Benchmark for CrUS3 (Pnma)

Volume
- calculated, r²SCAN: 19.79 Å³/atom
- lab: 19.32 Å³/atom (diffraction)

Density
- calculated, r²SCAN: 6.48 g/cm³
- lab: 6.5 g/cm³ (ScYS3 type, single crystal, directly measured, not X-ray density)